Computed values

With GGA-PBEsol, we obtain for Os3Ti2Zr [P-3m1, trigonal] a D_calc of 13.69 g/cm3, an average distance from each atom to its closest neighbor of 2.662 Å, an a-axis lattice constant of 4.417 Å, a c lattice constant of 5.438 Å, a mean Ti–neighbor distance (8 nearest neighbors) of 2.703 Å and a mean Zr–neighbor distance (8 nearest neighbors) of 2.723 Å.
With GGA-PBEsol, we obtain for Sr2CuO2Cl [R-3m] an atomic volume of 20.7 A^3/atom. In experiments on Sr2CuO2Cl (P3121), the volume is 21.34 Å³/atom (diffraction).
With r²SCAN, we obtain for Hf3S [R-3c, rhombohedral] a lowest optical phonon frequency at Γ (imaginary shown as negative) of 58.49 1/cm.
Calculations on Al3NbO7 [Cmcm, orthorhombic] with B3LYP yield a theoretical E_gap of 2.78 eV.
Calculations on Ag2Cl6NaSc [R3, rhombohedral] (+1.5% (0001) biaxial strain, out-of-plane dimension fixed) with HSE06+BSE yield a binding energy of the first direct exciton of 1.179 eV, an E_X (lowest bright state) of 3.277 eV and a n at 589 nm including e–h interaction of 1.925.
With BEEF-vdW, we obtain for LiPdH [P4/mmm] an atomic volume of 10.4 A^3/atom.
Calculations on V6SnSb [Pm-3] with HSE yield a heat of formation of -0.27 eV atom⁻¹.
With PET-OMat-S (machine-learned potential), we obtain for full-Heusler Fe2MnSi (remark: without LO-TO splitting) a top zone-centre optical mode of 339 1/cm.